Simulation summary

Si$_{2}$Ge$_{2}$H, 2D sheet / PBE / ionization energy 4.35 eV
GaAl$_{2}$As$_{3}$ [Imm2, #44] / HSE06@PBE / computed lowest direct band-gap energy E$_{dir}$ 1.890 eV
NiSi [Pmmn] / PET-OMat-S (machine-learned potential) / ΔH$_{f}$ -0.46 eV atom⁻¹ [measured: NiSi (Pnma): formation enthalpy = -85.9 kJ/mol]
Mg$_{2}$PtSi [P6$_{3}$/mmc, #194], (10$\bar{1}$0) slab, film thickness 11.0 Å / LDA (remark: doubtful) / DOS near E$_{F}$ (about ±0.2 eV) 0.321 states/eV per atom
Hf$_{2}$TiSiO$_{8}$ [P2, #3] / PBE0 / computed E$_{gap}$ 5.09 eV
TaWMo4P6 [Pmm2], neutral P vacancy (site 3 of 4), 24-atom cell / vdW-DF-cx / DOS near E$_{F}$ (about ±0.4 eV) 0.520 states/eV per atom
Zn$_{3}$S$_{2}$Se [P3m1, #156], V$_{\mathrm{S}}$ (q = 0) (site 2 of 4), supercell of 36 atoms / PBEsol / mean outward NN displacement Δr around the defect -0.233 angstrom / maximum host-atom displacement 0.570 angstrom
ordered In$_{0.5}$Ga$_{0.5}$P$_{0.5}$As$_{0.5}$ [P3m1, #156], V$_{\mathrm{In}}$ (q = 0), supercell of 36 atoms / PBEsol / mean outward NN displacement Δr around the defect -0.446 angstrom / maximum host-atom displacement 0.550 angstrom
Y$_{2}$PF$_{3}$ [Cmmm, #65], C$_{\mathrm{P}}$, 1/4 substitution / PBEsol / substitution energy E$_{sub}$ 3.75 eV
Ge3Si2C3 [P3m1], neutral Ge-on-Si antisite (site 1 of 2), 32-atom cell / PBE / DOS near E$_{F}$ (about ±0.4 eV) 0.128 states/eV per atom
α-GaTe, 2D sheet, 1-layer-thick film / PBE0@PBE / computed E$_{gap}$ 2.67 eV [measured: GaTe (C2/m): band gap = 1.67 eV (nanostructure, 4 layers, room-temperature photoluminescence peak)]
TlIn [Imma, #74], (110) slab, film thickness 8.4 Å / PBE / surface formation energy 0.26 J m⁻²
HfSbCl [P3m1, #156], 2D sheet, 3 layers thick / PBE+D3(BJ) (remark: doubtful) / E$_{vac}$ − E$_{F}$ 3.90 eV
ordered Hf$_{0.75}$Zr$_{0.25}$O$_{2}$ [I$\bar{4}$2m, #121], Zr$_{\mathrm{Hf}}$ (q = 0) (4-fold site), 24-atom cell, chemical potentials of the pure elements / MACE-MPA-0 (machine-learned potential) / formation energy E$_{f}$ 0.60 eV
ordered In$_{0.75}$Ga$_{0.25}$P [P1, #1], V$_{\mathrm{P}}$ (q = 0) (site 2 of 4), 32-atom cell, chemical potentials of the pure elements / MACE-MPA-0+D3(BJ) (machine-learned potential) / formation energy E$_{f}$ 1.53 eV
Hf$_{3}$As$_{2}$S$_{3}$ [P$\bar{6}$2m, #189] / r²SCAN / atomic volume 20.5 Å3/atom
Mg3Zn2O5 [R-3m] / PBEsol+D3(BJ) / computed largest energy gap near the Fermi level 2.157 eV / computed gap between the highest occupied and lowest unoccupied levels 2.157 eV
SrCo$_{2}$As$_{2}$ [I4/mmm, #139], (101) slab, film thickness 3.8 Å / AM05 / magnetic moment per atom 0.36 μB per atom
Al$_{3}$BN$_{4}$ [P$\bar{4}$2m, #111], +2.4% biaxial strain in the (001) plane / PBE / computed largest energy gap near the Fermi level 3.084 eV / computed gap between the highest occupied and lowest unoccupied levels 3.084 eV
anatase HfO$_{2}$ [I4$_{1}$/amd, #141], (001) slab, film thickness 10.6 Å / PBE / surface formation energy 1.24 J m⁻²
Ge5Si3 [P3m1] / rev-vdW-DF2 / computed E$_{gap}$ 0.34 eV
Ag [Fm-3m], (001) surface, 8.3 Å film / PBE / surface formation energy 0.80 J m⁻² [measured: Ag (Fm-3m): mean surface energy = 1.13 J/m² (solid-vapor)]
Bi4Se4IBr3 [Pm] / MS2 (remark: doubtful: it relaxed to a cell whose proportions differ from the given one's by over 8%) / ΔH$_{f}$ -0.55 eV atom⁻¹
roquesite (CuInS$_{2}$), (110) slab, film thickness 9.9 Å / PBEsol+U / EA 4.59 eV [measured: CuInS2 (chalcopyrite, I-42d): electron affinity = 4.04 eV]